{"formula": "cubic CS2", "sg": "No. 205", "xc": "HSE06+D3(BJ)", "computed smallest direct gap [eV]": 4.223}
{"formula": "rhombohedral As2CdS4", "sg": "No. 166", "xc": "vdW-DF-C09", "computed smallest direct gap [eV]": 1.024}
{"formula": "monoclinic PS2", "sg": "No. 5", "case": "on the lattice of AsS2", "xc": "r2SCAN+D3(BJ)", "computed smallest direct gap [eV]": 2.173}
{"formula": "tetragonal CdHgMg2Te4", "sg": "No. 82", "case": "+3% biaxial strain in the (001) plane", "xc": "hybrid DFT (HSE06)", "computed smallest direct gap [eV]": 1.720, "hole effective mass m_h* harmonically averaged over directions [m_e]": 0.317, "strain energy per atom [meV per atom]": 7.189, "half-trace of the in-plane stress tensor (compression negative) [GPa]": 1.110}
{"formula": "hexagonal KLuO2", "sg": "No. 194", "case": "at 10 GPa", "xc": "hybrid DFT (HSE06)", "computed smallest direct gap [eV]": 6.052, "G_VRH [GPa]": 71.41, "isotropic Young's modulus in the Voigt–Reuss–Hill (VRH) scheme [GPa]": 181.4, "C11 [GPa]": 262.7, "C12 [GPa]": 88.66, "C13 [GPa]": 69.30}
{"formula": "monoclinic C32H22O2", "sg": "No. 14", "case": "at 2 GPa", "xc": "HSE06+D3", "computed smallest direct gap [eV]": 2.197, "hole effective mass m_h* harmonically averaged over directions [m_e]": 0.668}
{"formula": "C3Si", "sg": "Pmma", "case": "+4.5% biaxial strain in the (001) plane, other dimensions held", "xc": "GFN1-xTB (tight binding)", "computed smallest direct gap [eV]": 1.948}
{"formula": "ZnTlN3O6", "sg": "R3", "xc": "SCAN", "computed smallest direct gap [eV]": 2.518}
{"formula": "orthorhombic BrCs4F3", "sg": "No. 47", "xc": "hybrid DFT (HSE06)", "computed smallest direct gap [eV]": 5.804}
{"formula": "BaSrYSbO6", "sg": "I-4", "xc": "LAK", "computed smallest direct gap [eV]": 5.083}
{"formula": "HfSiO4", "sg": "F-43m", "case": "+2.4% uniaxial strain along [110], other dimensions held", "xc": "AM05", "computed smallest direct gap [eV]": 5.331}
{"formula": "scheelite-type BaMoO4", "xc": "hybrid DFT (HSE06)", "computed smallest direct gap [eV]": 5.711, "experiment": "optical gap = 4.43 eV (at an unstated temperature, by optical absorption, on a single crystal)"}
{"formula": "orthorhombic Cd4Se7TeZn4", "sg": "No. 25", "case": "+3% shear strain between [001] and [100]", "xc": "evGW@r2SCAN", "computed smallest direct gap [eV]": 1.635}
{"formula": "Sc2C3N6", "sg": "R-3c", "case": "at 10 GPa", "xc": "hybrid DFT (HSE06)", "computed smallest direct gap [eV]": 4.546}
{"formula": "trigonal LaO6PtSb", "sg": "No. 149", "case": "-0.8% biaxial strain in the (10-10) plane", "xc": "DFT (r2SCAN)", "computed smallest direct gap [eV]": 2.827}
{"formula": "tetragonal CaO6Sn2Sr", "sg": "No. 123", "xc": "hybrid DFT (HSE06)", "computed smallest direct gap [eV]": 3.362, "median photon energy of the optical transitions [eV]": 10.47}
{"formula": "trigonal Al4As6BGa", "sg": "No. 156", "xc": "revPBE0", "computed smallest direct gap [eV]": 1.618}
{"formula": "kesterite Cu2GeS4Zn", "sg": "No. 82", "xc": "hybrid DFT (HSE06)", "computed smallest direct gap [eV]": 2.000, "hole effective mass m_h* harmonically averaged over directions [m_e]": 0.536, "G_VRH [GPa]": 35.44, "isotropic Young's modulus in the Voigt–Reuss–Hill (VRH) scheme [GPa]": 91.99, "C11 [GPa]": 104.3, "C12 [GPa]": 59.27, "experiment": "band gap = 2.25 eV (single crystal, spectroscopic ellipsometry at room temperature)"}
{"formula": "BaCu2O2", "sg": "I41/amd", "case": "+1% uniaxial strain along [001]", "xc": "B3PW91", "computed smallest direct gap [eV]": 3.150}
{"formula": "In3Al2Sb3As2", "sg": "Cm", "case": "at 0.5 GPa", "xc": "vdW-DF-C09", "remark": "doubtful: the gap is so narrow that the bands may be crossed or inverted", "computed smallest direct gap [eV]": 0.116}
{"formula": "orthorhombic AuOSY", "sg": "No. 67", "case": "-1% biaxial strain in the (001) plane", "xc": "GLLB-SC", "computed smallest direct gap [eV]": 1.751}
{"formula": "orthorhombic Al2LaO6Y", "sg": "No. 44", "case": "at 9 GPa", "xc": "HSE06@PBE", "computed smallest direct gap [eV]": 5.976}
{"formula": "monoclinic CdMg4Se8Zn3", "sg": "No. 5", "xc": "r2SCAN0", "computed smallest direct gap [eV]": 3.849}
{"formula": "hexagonal O2Ti", "sg": "No. 194", "xc": "DD-PBE0", "computed smallest direct gap [eV]": 6.369, "experiment": "O2Ti (anatase, I41/amd): smallest direct gap = 3.98 eV (experiment quoted from earlier work)"}